Pt3FeY2Ge4 in P-4m2 was studied in DFT-PBEsol, where its lattice constant a equals 4.076 Å and its lattice constant c equals 10.51 Å.
The Pd_Co defect in a sheet of CoO2 (1 of 12 replaced) was studied in r2SCAN+rVV10, where its substitution energy equals 1.86 eV.
Within mTASK, FeInCu2Se4 in I-42m is found to have a density of states within about 0.4 eV of the Fermi level of 0.193 states/eV per atom, a spin polarisation near the Fermi level of -27.23 % and a largest spin moment on one atom of 3.863 μB.
A neutral Ga-on-Al antisite (site 2 of 4) in InGa3Al4P8 in R3m (48-atom cell) was studied in DFT-r2SCAN, where its mean outward shift of the defect site's first shell of neighbours equals -0.002 Å and its largest shift of a host atom equals 0.003 Å.
Bi substituting for Sb (site 2 of 2) in B5P2AsSb2 in R3m (1 in 6) was studied in DFT-PBEsol, where its substitution energy equals 1.22 eV.
The (11-20) surface of CuGeAsSe in R3m (7.9 Å film) was studied in DFT-PBEsol, where its surface energy equals 0.56 J/m2.
The Al_Sn defect (next to 3 S and 3 Se) in PtSn3S4Se4 in Pm (1 of 6 replaced) was studied in BEEF-vdW (remark: doubtful: it relaxed to a cell whose proportions differ from the given one's by over 8%), where its substitution energy equals -0.45 eV.
Within DFT-r2SCAN, GaInCo4Fe2 in P4/mmm is found to have a density of 9.007 g/cm³, a mean distance to the nearest neighbour of 2.492 Å, a mean distance from Ga to its 8 nearest neighbours of 2.468 Å and a mean distance from In to its 8 nearest neighbours of 2.566 Å.
Within DFT-PBEsol, the Cu_Mg defect in Ag2MgTeSe4 in Imma (1 of 4 replaced) is found to have a substitution energy of 2.48 eV.
Within DFT-PBEsol, the (010) surface of Sr2CaGa2Ge2 in Immm (11.6 Å film) is found to have a density of states within about 0.2 eV of the Fermi level of 0.415 states/eV per atom.
Within DFT (LDA), the S_P defect (site 4 of 5) in Al4In4P5Sb3 in Pm (1 of 10 replaced) (remark: doubtful: it includes the strain energy of another functional's geometry) is found to have a substitution energy of -0.25 eV.
an ordered Cd0.4Hg0.6Te(1 0 0) slab in Imm2 (9.2 Å thick film) was studied in BEEF-vdW, where its ionization potential equals 5.28 eV.
a Mn3P(1 0 0) slab in I-4 (8.8 Å thick film) was studied in DFT-PBEsol (remark: doubtful), where its mean distance to the nearest neighbour equals 2.235 Å, its distance between the film's outermost nuclei equals 8.633 Å and its shortest distance between two atoms equals 2.207 Å.
CsKTe3 in Cmc21 was studied in DFT-HSE06, where its calculated band gap equals 1.33 eV.
The v_Ni[0] defect (next to 2 Au, 3 Bi, 3 In and 6 Ni) in BiInAuNi3 in P3m1 (36-atom supercell) was studied in DFT-HSE06, where its density of states within about 0.4 eV of the Fermi level equals 0.366 states/eV per atom.
Within DFT-HSE06, Cu13Au3 in Amm2 is found to have a density of states within about 0.4 eV of the Fermi level of 0.231 states/eV per atom.
Pt15CuBa8 in R-3m was studied in DFT-PBEsol, where its density of states within about 0.4 eV of the Fermi level equals 0.470 states/eV per atom.
Within MS-PBEl, the Ga_Pt[0] defect in GaNi2Pt in I-4m2 (supercell size: 32 atoms, reference: pure elements) (remark: doubtful: it includes the strain energy of another functional's geometry) is found to have a formation energy of -0.01 eV.
an AlCu2Ba(0 1 0) slab in Pmmn (13.9 Å thick film) was studied in PET-MAD-S 1.6 (machine-learned potential), where its surface energy equals 1.00 J/m2.
Within HSE12s, an AlCoTi(0 0 1) slab in Cmcm (8.0 Å thick film) is found to have a density of states within about 0.2 eV of the Fermi level of 0.575 states/eV per atom.
Within MACE-MPA-0 (machine-learned potential), La4Pd3PtP2As2O4 in Fmm2 is found to have a formation energy of -1.95 eV/atom.
Within DFT-PBEsol, Bi4Ga3AlCd4Te4 in R3m is found to have a formation energy of -0.15 eV/atom.
a Ba2Li2PSb(11-20) slab in P-6m2 (4.7 Å thick film) was studied in DFT-PBEsol, where its calculated band gap equals 0.70 eV.
Within r2SCAN+SOC, the Pt_Zn[0] defect in ZnPt6W in P4/mmm (32-atom supercell) is found to have a density of states within about 0.4 eV of the Fermi level of 0.643 states/eV per atom.
a HfBaSe3(0 1 0) slab in Cmcm (10.7 Å thick film) was studied in DFT-r2SCAN, where its surface energy equals 0.26 J/m2.
The Ru_Al[0] defect in AlGaPdRu in Pmmm (32-atom supercell) was studied in DFT-r2SCAN, where its density of states within about 0.4 eV of the Fermi level equals 0.403 states/eV per atom.
CuAu2Ag4 in Immm was studied in DFT-r2SCAN, where its volume equals 16.6 Å³/atom.
The Na_Ta[0] defect in Ta2BaNaO6 in Cmmm (supercell size: 30 atoms, reference: pure elements) was studied in DFT-HSE06 (remark: doubtful: it includes the strain energy of another functional's geometry), where its formation energy equals 4.42 eV.
Within DFT-r2SCAN, an ordered Mg0.5Cd0.5Se(11-20) slab in R-3m (7.9 Å thick film) is found to have a calculated smallest direct gap of 0.999 eV.
a NbTi(1 1 0) slab in P4/mmm (9.7 Å thick film) was studied in HSE12, where its work function equals 4.90 eV.
Experimentally, undoped AgAlS2 (I-42d) has a band gap of 3.13 eV (single crystal, room-temperature gap). Na substituting for Ag in AgAlS2 in P3m1 (11.1% Na) was studied in GW (G0W0@r2SCAN), where its calculated widest gap near the Fermi level equals 3.005 eV and its calculated gap between filled and empty levels equals 3.005 eV.
Within DFT-r2SCAN, an Al3Cu2CoZrHf2(1 1 0) slab in Amm2 (5.6 Å thick film) is found to have a density of states within about 0.2 eV of the Fermi level of 0.750 states/eV per atom.